First-principles data

Zn3Te2Se (Cc), (13-3) surface, ending in half a plane of Zn over Zn4Te4Se2, from the bulk band edges
functional: r2SCAN+rVV10
ionization energy: 5.57 eV

BaMgSi(001) surface (Pnma), outermost layer Ba, subsurface Si, from the bulk band edges
functional: HSE06
ionization energy: 1.98 eV

Cs2B12H12 (Fm-3), (110) surface, ending in H over 2 H, B and B2H2, from the bulk band edges
functional: HSE06
ionization energy: 7.86 eV

KLi3PbO4 (P-1), (120) surface, ending in Li over Li, Li and 3 O, from the bulk band edges
functional: r²SCAN
ionization energy: 5.29 eV

BiNbO4 (P-1), (011) surface, ending in O over O and O, from the bulk band edges
functional: r²SCAN
ionization energy: 7.56 eV

Ba2Sb3 (P21/c), (10-1) surface, ending in Sb over 4 Sb, from the bulk band edges
functional: HSE06
ionization energy: 3.81 eV

MgCd₂ZnSe₄(110) surface (I-4), outermost layer Se, subsurface MgCd, from the bulk band edges
functional: r2SCAN+rVV10
ionization energy: 6.05 eV

Gd₂(C₃H₂O₆)₃·6H₂O(01-12) surface (R32), outermost layer O (out of HO), subsurface C, H (out of HO) and CHO, from the bulk band edges
functional: HSE06
ionization energy: 8.19 eV

InAlSb2 (I-42d), (110) surface, ending in Sb over InAl, from the bulk band edges
functional: HSE06
ionization energy: 5.03 eV

zinc orthosilicate(301) surface (I-42m), outermost layer O (out of ZnO), subsurface half a layer of O, Zn (out of ZnO) and Si, from the bulk band edges
functional: r²SCAN
ionization energy: 8.41 eV

chromic arsenate(110) surface (Pnma), outermost layer O (out of 3 O), subsurface 2 O (out of 3 O) and O, from the bulk band edges
functional: r2SCAN+U
ionization energy: 7.51 eV

manganese orthoborate(011) surface (Pnnm), outermost layer O, subsurface MnO, from the bulk band edges
functional: r2SCAN+U
ionization energy: 5.17 eV

SrCaZn₂F₈(101) surface (I-4), outermost layer F, subsurface Zn, from the bulk band edges
functional: HSE06
ionization energy: 9.86 eV

tetragonal silicon(IV) sulfide(101) surface, outermost layer half a layer of S, subsurface S and Si, from the bulk band edges
functional: HSE06
ionization energy: 8.55 eV

Sr₂FeSbO₆(001) surface (I4/m), outermost layer FeSbO₄, subsurface Sr₂O₂, from the bulk band edges
functional: HSE06
ionization energy: 6.44 eV

Bi₂OS₂(40-1) surface (C2/m), outermost layer half a layer of Bi, subsurface S (out of OS), O (out of OS), half a layer of Bi and S, from the bulk band edges
functional: HSE06
ionization energy: 5.21 eV

cubic dipotassium hexafluoromanganate(111) surface, outermost layer K, subsurface 3 F, from the bulk band edges
functional: HSE06
ionization energy: 9.55 eV

cobalt pyroborate(10-2) surface (P-1), outermost layer O, subsurface O and Co₂B₂O, from the bulk band edges
functional: r2SCAN+U
ionization energy: 6.06 eV

AgFeV₂O₇(010) surface (P-1), outermost layer O, subsurface AgFeO₂, O and O, from the bulk band edges
functional: r2SCAN+U
ionization energy: 6.32 eV

alpha-Zr₂N₂S(0001) surface, outermost layer half a layer of S, subsurface Zr, from the bulk band edges
functional: r²SCAN
ionization energy: 6.33 eV

21R-carborundum(11-20) surface, outermost layer SiC, subsurface SiC, from the bulk band edges
functional: HSE06
ionization energy: 6.50 eV
measured: SiC (cubic, F-43m): ionisation energy 7 eV (photoemission threshold)

rhombohedral perovskite caesium germanium chloride(10-10) surface, outermost layer Cl, subsurface CsGe, from the bulk band edges
functional: r2SCAN+rVV10
ionization energy: 5.15 eV

vanadium(V) fluoride(100) surface (Pnma), outermost layer 2 F (out of VF₂), subsurface half a layer of F, half a layer of F, V, V (out of VF₂), F, 3 F, 3 F, F, VF₂, V and 4 F, from the bulk band edges
functional: r2SCAN+rVV10
ionization energy: 10.45 eV

4M-yttrium selenide fluoride(100) surface, outermost layer F, subsurface Y, from the bulk band edges
functional: r²SCAN
ionization energy: 5.88 eV

Ca₂SeS(10-17) surface (R-3m), outermost layer half a layer of Se, subsurface Ca, from the bulk band edges
functional: r²SCAN
ionization energy: 5.43 eV

Bi₂TeO₆(001) surface (Cmce), outermost layer half a layer of O, subsurface O, from the bulk band edges
functional: HSE06
ionization energy: 7.81 eV

CoSnF6 (R-3), (01-12) surface, ending in half a plane of F over 2 F and CoSn, from the bulk band edges
functional: HSE06
ionization energy: 9.18 eV

gallium monophosphide(110) surface, outermost layer GaP, subsurface GaP, from the bulk band edges
functional: r²SCAN
ionization energy: 5.51 eV
measured: ionisation energy 6.01 eV ((110) face)

Sr₃CrTi₂O₉(10-10) surface (P-3m1), outermost layer half a layer of O, subsurface SrTiO, from the bulk band edges
functional: r²SCAN
ionization energy: 5.86 eV

melilite-type Ca₂CoSi₂O₇(110) surface, outermost layer SiO, subsurface 2 O, from the bulk band edges
functional: HSE06
ionization energy: 5.76 eV

CsRb₂SiF₇(100) surface (P4/mbm), outermost layer Rb, subsurface F, from the bulk band edges
functional: r²SCAN
ionization energy: 5.95 eV

Ga4TiO8 (C2/m), (001) surface, ending in O over Ga, from the bulk band edges
functional: r²SCAN
ionization energy: 8.54 eV